We ran DFT-PBEsol on NiPd₃ (I4/mmm) and found that its a is 3.790 Å and its lattice parameter c is 7.607 Å.

When HgN2 (C2/m) is calculated with DFT-HSE06, the calculated VBM–CBM gap is 1.06 eV.

We ran HSE03 on Zn₂Cu₃Mg (101̄0) (P6₃/mmc) (film 7.2 angstroms in thickness) and found that its work function is 4.30 eV.

When Fe₂MnB (I4̄) is calculated with DFT-PBEsol, the electronic density of states near the Fermi level (within about 0.4 eV) is 1.167 states/eV per atom, the spin polarisation in the vicinity of the Fermi level is -2.81 % and the highest spin magnetic moment among all atomic sites is 1.121 μ_B.

When a neutral missing Pd atom in PdY₂Ca (P4/mmm) (32-atom supercell, referenced to the pure elements) is calculated with optB88-vdW (remark: doubtful: it includes the strain energy of another functional's geometry), the E_form is 2.40 eV.

We ran DFT-r2SCAN on a N-for-O substitution in Cu₂GdO₄ (I4₁/a) (1/16 substitution) and found that its electronic density of states near the Fermi level (within about 0.4 eV) is 0.227 states/eV per atom, its spin polarisation in the vicinity of the Fermi level is 76.60 %, its total spin magnetic moment of the cell is 31 μ_B and its highest spin magnetic moment among all atomic sites is 6.767 μ_B.

When V₃Sc₂O₈ (C2/m) is calculated with DFT-PBEsol, the V/N is 10.7 Å³ per atom.

When a Se-for-W substitution in triclinic WCuO₄ (1/4 substitution) is calculated with DFT-r2SCAN (remark: not the ground state), the ΔE_sub is 7.71 eV.

We ran DFT-PBEsol on a Br-for-S substitution (site 2 of 2) in Cu₂MgSiS₃Se (Cm) (1/12 substitution) and found that its calculated energy gap between occupied and unoccupied states is 0.176 eV.

When RhCaSi (100) (P4/nmm) (film 10.2 angstroms in thickness) is calculated with PET-OMAD-S (machine-learned potential), the γ_surf is 1.20 J m-2.

When a Cd-for-Bi substitution (site 3 of 4) in Ta₂Bi₄O₁₁ (P1̄) (1/8 substitution) is calculated with DFT-r2SCAN, the total spin magnetic moment of the cell is 1 μ_B and the highest spin magnetic moment among all atomic sites is 0.165 μ_B.

We ran DFT-r2SCAN on TiHfGe (P6̄2m) and found that its electronic density of states near the Fermi level (within about 0.4 eV) is 0.548 states/eV per atom.

When the (010) surface of LiC2HO2 (P-1) (14.1 Å film) is calculated with DFT (LDA) (remark: doubtful: it includes the strain energy of another functional's geometry), the γ_surf is 0.37 J m-2.

We ran DFT-HSE06 on Al₃InAs₃Sb (Cm) and found that its V/N is 25.7 Å³ per atom.

We ran MACE-MPA-0 (machine-learned potential) on PdNiZnIn (F-43m) and found that its shear modulus (VRH average) is 20.87 GPa, its isotropic Young's modulus in the Voigt–Reuss–Hill (VRH) scheme is 59.34 GPa, its elastic tensor component C11 is 130.8 GPa, its elastic tensor component C12 is 123.6 GPa, its elastic tensor component C44 is 53.58 GPa and its Hill-averaged Poisson ratio is 0.421.

We ran DFT (LDA) on GaCuBe₂Se₄ (I4̄2m) and found that its m_h* (harmonic average over directions) is 0.328 m0.

When ZnCu₂GeTe₄ (I4̄) is calculated with PBE0, the calculated energy gap between occupied and unoccupied states is 1.321 eV.

When InAg₂ScO₄ (P3̄m1) is calculated with DFT-HSE06, the a is 3.255 Å, the lattice parameter c is 12.48 Å, the mass density is 6.371 g/cm³, the average nearest-neighbor distance ⟨d_NN⟩ is 2.095 Å and the minimum distance between any two atoms is 2.073 Å.

When La4RhAg3 (Pmm2) is calculated with DFT-PBEsol, the mass density is 7.771 g/cm³, the average nearest-neighbor distance ⟨d_NN⟩ is 2.932 Å and the average nearest-neighbor distance for lanthanum atoms is 2.978 Å.

We ran DFT-HSE06 on a Fe-for-Ga substitution (site 3 of 5) in AlGa₅As₃Sb₃ (Pm) (1/10 substitution) (remark: doubtful: a missing or small moment may come from starting with too little spin, or none) and found that its total spin magnetic moment of the cell is 3 μ_B and its highest spin magnetic moment among all atomic sites is 3.143 μ_B.

We ran r2SCAN+rVV10 on ZnLaPO (100) (P4/nmm) (film 8.0 angstroms in thickness) and found that its electron affinity is 2.54 eV.

We ran DFT-HSE06 on a Sn-for-Pb substitution in a sheet of Pb₂CaO₂Cl₂ (1/10 substitution) (remark: doubtful) and found that its electron affinity is 2.86 eV.

When CsRbNa4Ag6P4 (P2/m) is calculated with PET-OMat-S (machine-learned potential), the polycrystalline shear wave velocity is 1.400 km/s and the Debye temperature from elastic constants is 160.1 K.

When a P-for-S substitution (4-fold site) in Bi₂OS₂ (Cmme) (1/12 substitution) is calculated with DFT (LDA) (remark: doubtful: it includes the strain energy of another functional's geometry), the ΔE_sub is 1.87 eV.

When RuGeSi (001) (P4/nmm) (film 16.1 angstroms in thickness) is calculated with mBEEF, the electronic density of states near the Fermi level (within about 0.2 eV) is 0.368 states/eV per atom.

We ran DFT-r2SCAN on Ag₂BaO₂ (I4₁/amd) and found that its median optical transition energy is 5.493 eV.

When SnPb₄SSe₄ (110) (C2/m) (film 8.1 angstroms in thickness) is calculated with DFT-HSE06, the γ_surf is 0.31 J m-2.

We ran DFT-HSE06 on IrScO₄ (001) (P2₁/c) (film 10.6 angstroms in thickness) (remark: doubtful) and found that its calculated VBM–CBM gap is 0.24 eV.

We ran SevenNet-0 (machine-learned potential) on Pd₂WNbSi₂ (P2₁/m) and found that its compression modulus is 202 GPa.

When a Cd-for-Hg substitution (3-fold site) in HgBaSe₂ (Pmc2₁) (x_Cd = 12.5%) is calculated with DFT-HSE06, the calculated width of the largest electronic gap close to E_F is 1.653 eV and the calculated energy gap between occupied and unoccupied states is 1.653 eV. Experiment gives undoped HgBaSe2 (Pmc21) a band gap of 1.56 eV (optical diffuse reflectance spectroscopy).

We ran DFT-r2SCAN on a neutral missing Au atom (site 4 of 4) in InAu₄Si (P1̄) (36-atom simulation cell) and found that its electronic density of states near the Fermi level (within about 0.4 eV) is 0.301 states/eV per atom.

When a Pb-for-Bi substitution in Bi₂Sn₆Pd (P31m) (1/6 substitution) is calculated with optB88-vdW (remark: doubtful: it includes the strain energy of another functional's geometry), the ΔE_sub is -0.10 eV.